| compound | symmetry | system | functional | remark | least direct gap by G0W0 from r2SCAN [eV] | excess of the least direct gap over the band gap by G0W0 from r2SCAN [eV] | experiment |
|---|---|---|---|---|---|---|---|
| rutile zinc fluoride | - | - | G0W0 from r²SCAN | - | 7.96 | 0.00 | band gap 7.0 eV |
| F1 I1 Ra1 | #129 | - | G0W0 from r²SCAN | - | 6.48 | 0.00 | - |
| CsRb2OBr | P4/mmm | - | G0W0 from r²SCAN | - | 2.10 | 0.00 | - |
| Cl2 O5 Zr1 | #5 | - | G0W0 from r²SCAN | - | 5.66 | 0.00 | - |
| HgVO3 | P21/c | - | G0W0 from r²SCAN | - | 3.60 | 0.30 | - |
| Mo1 N4 Zn3 | #31 | start: r²SCAN | G0W0 from r²SCAN | - | 3.57 | 0.23 | - |
| Ca1 Li1 N2 Sc1 | #156 | - | G0W0 from r²SCAN | - | 4.25 | 0.40 | - |
| chalcopyrite magnesium silicon arsenide | #122 | - | G0W0 from r²SCAN | - | 2.17 | 0.00 | band gap 1.83 eV |
| B5 C1 Na1 | #139 | - | G0W0 from r²SCAN | - | 2.52 | 0.24 | - |
| HoTiTaO6 | Pna21 | start: r²SCAN | G0W0 from r²SCAN | 4f levels left out | 5.23 | 0.00 | - |
| Ag1 F6 Rb2 Sc1 | #148 | start: r²SCAN | G0W0 from r²SCAN | - | 7.12 | 0.25 | - |
| I2 Si1 Sr3 | #71 | - | G0W0 from r²SCAN | - | 0.88 | 0.11 | - |
| B3 N3 O4 Si2 | #8 | start: r²SCAN | G0W0 from r²SCAN | - | 6.70 | 0.04 | - |
| K2 Mo1 O3 S1 | #12 | start: r²SCAN | G0W0 from r²SCAN | - | 5.47 | 0.00 | - |
| double perovskite lanthanum zinc titanate | - | - | G0W0 from r²SCAN | - | 5.00 | 0.00 | band gap 3.9 eV (powder, diffuse reflectance) |
| NaLaSiO4 | Pnma | start: r²SCAN | G0W0 from r²SCAN | - | 7.12 | 0.12 | - |